Computed values

PBE+D3(BJ) run on Sb₂Te₃ [Pnma, No. 62], under uniaxial strain of -1.2% in the [001] direction finished: V/N = 31.6 Å³/atom [expt.: unstrained Sb2Te3 (R-3m): volume = 31.24 Å³/atom (diffraction)]
PBE+D3(BJ) run on Bi₃TeSe₂ [P3̄m1, No. 164], (0001) biaxial strain, ε∥ = +3%, ε⊥ = 0 finished: calculated bandgap = 0.00 eV
r2SCAN run on RuGe2 [Cmce], -1% biaxial strain in the (001) plane finished: V/N = 16.1 Å³/atom
PBEsol run on Na₂Zn₂O₃ [P4₃2₁2, No. 96], +1% isotropic strain within the (100) plane finished: electron band mass = 0.24 m₀
PBE run on BiFe₂AlO₆ [R3, No. 146] finished: electron band mass = 1.72 m₀
SevenNet-l3i5 (machine-learned potential) run on NiAs-type MoN [P63/mmc], +1.5% uniaxial strain along [0001] finished: V/N = 10.2 Å³/atom [expt.: unstrained MoN (P63mc): volume = 10.01 Å³/atom (diffraction)]
r2SCAN run on Na₂H₃CO₄F [P2₁/m, No. 11], +1% isotropic strain within the (010) plane finished: V/N = 9.7 Å³/atom
PBE+D3 run on ordered InAs₀.₆Sb₀.₄ [C2, No. 5] finished: calculated bandgap = 0.00 eV [expt.: InAs0.6Sb0.4 (random alloy without CuPt ordering, F-43m): band gap = 0.12 eV (film, 13 K, photoluminescence)]
PBE run on Ga₄AsPSb₂ [Pm, No. 6] (remark: doubtful) finished: Debye temperature ΘD from the average sound velocity = 294.9 K
PBE+U run on AgMn₃F₇ [Imma, No. 74] finished: maximum local spin moment = 4.680 μ_B
PBE run on Mn₃Si [Pm3̄m, No. 221] finished: density of states N(E) averaged over approximately EF ± 0.2 eV = 1.045 states/eV per atom, average Fermi velocity = 1.862 10⁵ m/s, electron spin polarization in an energy window around EF = 62.84 %, maximum local spin moment = 1.643 μ_B [expt.: Mn3Si (D0_3, Fm-3m): ordered moment = 0.19 μB (for Mn, 4.2 K, B/D sites)]
LAK run on HfCo₂NiSi₄ [Pm, No. 6], at the lattice parameters of HfPt₂NiSi₄ finished: density of states N(E) averaged over approximately EF ± 0.2 eV = 0.583 states/eV per atom
PET-OMat-S (machine-learned potential) run on HfTiNbN₃ [I4mm, No. 107], +3% isotropic strain within the (110) plane finished: V/N = 11.4 Å³/atom
HSE06 run on ScInS₃, 2D sheet, at the lattice parameters of ScInSe₃ finished: calculated minimum direct energy gap = 1.815 eV
PBEsol run on epsilon-Cu₃Sn [Pmmn, No. 59], +1.2% isotropic strain within the (001) plane finished: V/N = 14.0 Å³/atom [expt.: unstrained Cu3Sn (Pmmn): volume = 14.05 Å³/atom (diffraction)]
PBE run on Pt [Fm3̄m, No. 225] finished: C44 = 63.42 GPa [expt.: C44 = 76.5 GPa (single crystal, 300 K)]
r²SCAN+rVV10 run on CrTiCN [Cm], +1.5% biaxial strain in the (001) plane, other dimensions held finished: density of states N(E) averaged over approximately EF ± 0.4 eV = 0.147 states/eV per atom, maximum local spin moment = 2.360 μ_B
PBEsol run on Zn3Sb2 [Pn-3m] (remark: doubtful) finished: density of states N(E) averaged over approximately EF ± 0.2 eV = 0.253 states/eV per atom
EAM (force field) run on PtCo₅Al₂ [R3̄m, No. 166] finished: V/N = 12.3 Å³/atom
PBE+U run on Li₃SbNi₂O₆ [C2/m, No. 12] finished: magnetic moment per atom = 0.33 μB per atom
PBE run on Hf₂Ge₂TeO [P4mm, No. 99] finished: V/N = 18.6 Å³/atom
PBE run on L10 NiFe [P4/mmm] finished: unit-cell parameter a = 2.511 Å, unit cell dimension c = 3.583 Å, theoretical density = 8.418 g/cm3, nearest-neighbor distance averaged over all atoms = 2.511 Å [expt.: a = 2.533, c = 3.582 Å (tetrataenite, tetraauricupride type, primitive tetragonal cell, Z=1); NiFe (tetrataenite, P4/mmm): density = 8.275 g/cm³ (calculated from cell)]
PBEsol run on ordered Ge₀.₇₅Si₀.₂₅ [P3m1, No. 156], under uniaxial strain of -2.4% in the [11̄00] direction finished: unit-cell parameter a = 3.896 Å, unit cell dimension c = 13.09 Å, theoretical density = 4.673 g/cm3, nearest-neighbor distance averaged over all atoms = 2.405 Å, shortest Ge nearest-neighbour distance = 2.393 Å, d_max from Ge to its first coordination shell = 2.467 Å
PBEsol run on PbCdSeTe [R3m, No. 160], under uniaxial strain of -1.6% in the [0001] direction finished: E_strain = 0.968 meV/atom, tension-positive uniaxial stress = -0.693 GPa